Q: What does DFT (r2SCAN) give for NaCuGa2Te4 in I-42m?
A: The enthalpy of formation is -0.45 eV/atom.

Q: What does PBEsol+DMFT give for BaNdMn2O5 in P4/mmm?
A: The largest persistent d-electron local moment in the paramagnet is 4.190 μB and the largest equal-time local magnetic moment of any d shell is 4.286 μB.

Task: estimate the SevenNet-l3i5 (machine-learned potential) result for PtNi2Pb4 in R-3m.
Answer: shear modulus (VRH average) 20.37 GPa, polycrystalline Young's modulus (Hill) 56.13 GPa, second-order elastic constant C11 95.69 GPa, second-order elastic constant C12 60.27 GPa, second-order elastic constant C13 67.28 GPa and second-order elastic constant C33 111.6 GPa

Q: What does MACE-MPA-0 (machine-learned potential) give for Mg3CrO6 in R3 (fixed Mg3MoO6 cell)?
A: The shear modulus (VRH average) is 38.92 GPa, the polycrystalline Young's modulus (Hill) is 103.5 GPa, the second-order elastic constant C11 is 177.3 GPa, the second-order elastic constant C12 is 81.15 GPa, the second-order elastic constant C13 is 52.70 GPa and the second-order elastic constant C33 is 188.1 GPa.

Task: estimate the vdW-DF-cx result for AlMo5 in Cmmm.
Answer: density of states N(E) averaged over approximately EF ± 0.2 eV 0.810 states/eV per atom

Q: What does DFT (PBEsol) give for VHfS4 in I-4 (ferromagnetic (110) planes stacked antiferromagnetically)?
A: The magnetic moment per atom is 0.00 Bohr magnetons per atom.

Q: What does PBEsol0 give for Be4CdTe5 in I-4m2?
A: The computed Eg (direct) is 3.135 eV and the median photon energy hν for optical transitions is 6.438 eV.

Measurements on unstrained ZrSe2 (P-3m1) find a smallest direct gap of 1.61 eV.
Task: estimate the r2SCAN+rVV10 result for zirconium diselenide in R-3m (fixed SnSe2 cell).
Answer: computed Eg (direct) 1.403 eV